Benchmark for SmHP4O12 (P-1)

Volume
- measured: 12.72 Å³/atom (diffraction)
- calculated, r2SCAN: 12.88 Å³/atom